PBEsol predicts that TiZr2N (space group Immm, #71) (in the HfZr2N lattice) has a lowest optical phonon frequency at Γ (imaginary shown as negative) of 160.3 1/cm.
AM05 predicts that Co2FeCu7 (space group Pm, #6) (remark: doubtful: it includes the strain energy of another functional's geometry) has a heat of formation of 0.07 eV per atom.
PBEsol gives Rb3NaI4 (space group Cmmm, #65) (remark: without LO-TO splitting) a highest Γ-point phonon frequency of 109 1/cm.
PET-MAD-S 1.6 (machine-learned potential) gives Ga3B2As4Sb (space group R3m, #160) a lowest optical phonon frequency at Γ (imaginary shown as negative) of 41.50 1/cm.
PET-OMat-S (machine-learned potential) predicts that OsPdSb (space group F-43m, #216) has an incompressibility of 170 GPa.
PBEsol gives Al3InN4 (space group P-43m, #215) a static dielectric constant κ of 9.5.
vdW-DF predicts that hexagonal Ni3In (ε_biax = +1.5% in the (11-20) plane) has a net magnetic moment μ of 0.00 μ_B/atom.
r2SCAN+rVV10 gives Hf3Pt2SSe9 (space group P3m1, #156) (+1% uniaxial deformation along [1-100], cell otherwise fixed) an energy relative to the unstrained structure of 1.037 meV/atom and a uniaxial tensile stress (negative in compression) of 1.397 GPa.
HSEsol gives α-FeSi2 (+2% uniaxial deformation along [001], cell otherwise fixed) a calculated bandgap energy of 0.00 eV. Experimentally, unstrained FeSi2 (β, Cmce) has a band gap of 0.85 eV (direct).
LDA predicts that Ga2CS (space group I-42d, #122) has an effective mass of electrons of 0.36 m_0.
PET-OMat-S (machine-learned potential) gives NbFeIr6 (space group P-6m2, #187) (remark: not the ground state) a Hill shear modulus of 133.7 GPa, a Young's modulus E in the Hill approximation of 346.0 GPa, a highest phonon frequency at q = 0 for the cell used in the calculation of 227.2 1/cm, an enthalpy of mixing ΔH_mix from the P63/mmc end members NbIr3 and FeIr3 of 40.82 meV/atom, a VRH Poisson's ratio of 0.294 and a longitudinal sound velocity vl (polycrystalline) of 4.980 km s⁻¹.
PBEsol gives Au2Al2Se3Te (space group C2, #5) a heat of formation of -0.39 eV per atom.
r2SCAN predicts that hcp Pt has a cell volume per atom of 15.5 Å³/atom. Experiment gives Pt (Fm-3m) a volume of 15.08 Å³/atom (diffraction).
r2SCAN predicts that GaAlSTeSe (space group P1, #1) has an orientationally averaged electronic relative permittivity εr,∞ of 6.232 and a directionally averaged long-wavelength refractive index of 2.496.
SCAN gives MoTaC2 (space group P63/mmc, #194) (remark: doubtful: it includes the strain energy of another functional's geometry) a heat of formation of -0.17 eV per atom.
PBEsol predicts that XA-type Fe2CoSi (ε_biax = +0.75% in the (001) plane) has a cell volume per atom of 10.6 Å³/atom.